## intermetallic Fe2Co4Pd3Pt3 (Cm, #8)
SevenNet-l3i5 (machine-learned potential) results
average volume per atom: 14 Å³/atom

## hafnium zirconium sulfide HfZrS4 (C2/c, #15)
HSE06+D3 results
average volume per atom: 23 Å³/atom

## CaCuO6RuSr (R3, #146)
r2SCAN meta-GGA results
remark: doubtful
average volume per atom: 12 Å³/atom

## BaAg2GeS4 (I-42m)
SevenNet-l3i5 (machine-learned potential) results
average volume per atom: 25 Å³/atom
measured: volume 23.36 Å³/atom (diffraction)

## intermetallic Ca2LaAu2 (P4/mbm, #127)
GGA-PBEsol results
average volume per atom: 27 Å³/atom

## GeMg4O8Sn (F-43m, #216)
GGA-PBEsol results
average volume per atom: 11 Å³/atom

## CuSeTeTi6 (P-6, #174)
HSE06 hybrid DFT results
average volume per atom: 16 Å³/atom

## double perovskite La2MgO6Pt
GGA-PBEsol results
average volume per atom: 12 Å³/atom

## palladium carbide Pd3C (R-3c, #167)
PET-OMat-S (machine-learned potential) results
average volume per atom: 13 Å³/atom

## copper silver molybdenum telluride CuAgMoTe4 (P222, #16)
r²SCAN+rVV10 results
average volume per atom: 30 Å³/atom

## strontium lithium silver oxide SrLiAgO2 (P-4m2, #115)
GGA-PBEsol results
average volume per atom: 15 Å³/atom

## VRu2Si (P42/mmc)
r2SCAN meta-GGA results
average volume per atom: 13 Å³/atom

## intermetallic Zr2Cu3Al (Fmmm, #69)
PET-OMat-S (machine-learned potential) results
average volume per atom: 16 Å³/atom

## Nb4CoNi7 (P-3m1)
PET-OMat-S (machine-learned potential) results
average volume per atom: 13 Å³/atom

## Ge2Mg2SSe2Te (Cm, #8)
HSE06 hybrid DFT results
average volume per atom: 23 Å³/atom

## IrS2 (Pa-3)
GGA-PBEsol results
average volume per atom: 15 Å³/atom
measured: IrS2 (Pnma): volume 16.54 Å³/atom (diffraction)

## intermetallic Ba2PtCuZn6 (R-3m, #166)
PET-OMat-S (machine-learned potential) results
average volume per atom: 23 Å³/atom

## nickel indium antimonide Ni2In3Sb (Fmm2, #42)
SevenNet-0 (machine-learned potential) results
average volume per atom: 19 Å³/atom

## intermetallic Nb6CoRh (Pm-3, #200)
PET-OMat-S (machine-learned potential) results
average volume per atom: 17 Å³/atom

## silver lanthanum gallium oxide Ag3La2GaO6 (C2/m, #12)
GGA-PBEsol results
average volume per atom: 16 Å³/atom

## intermetallic Mo3WCr9 (R3m, #160)
r²SCAN+rVV10 results
average volume per atom: 13 Å³/atom

## GeSnTe3 (P-31m, #162)
BEEF-vdW results
average volume per atom: 34 Å³/atom

## Ca4MgS2Te3 (Imm2, #44)
GGA-PBEsol results
average volume per atom: 27 Å³/atom

## Au6In2Sn (C2/m)
DFT-LDA results
average volume per atom: 19 Å³/atom

## strontium lanthanum iridium silicide SrLa2Ir6Si6 (Fmmm, #69)
GGA-PBEsol results
remark: doubtful: it relaxed to a cell whose proportions differ from the given one's by over 8%
average volume per atom: 17 Å³/atom

## strontium osmium oxide SrOs2O6 (P-31m, #162)
GGA-PBEsol results
average volume per atom: 14 Å³/atom

## barium cobalt nitride BaCo2N2 (I4/mcm, #140)
PET-OMat-S (machine-learned potential) results
average volume per atom: 17 Å³/atom

## AsB4Ga2Sb5 (Pmm2, #25)
r2SCAN meta-GGA results
average volume per atom: 21 Å³/atom

## S2Se2TeZn5 (P1, #1)
Stillinger-Weber (force field) results
average volume per atom: 23 Å³/atom

## titanium iridium oxide TiIrO4 (Pmn21, #31)
r2SCAN meta-GGA results
average volume per atom: 11 Å³/atom

## AgCl6LiMnPb (R3, #146)
HISS results
average volume per atom: 25 Å³/atom

## intermetallic La2PdSn4 (Pm, #6)
MACE-MPA-0 (machine-learned potential) results
average volume per atom: 27 Å³/atom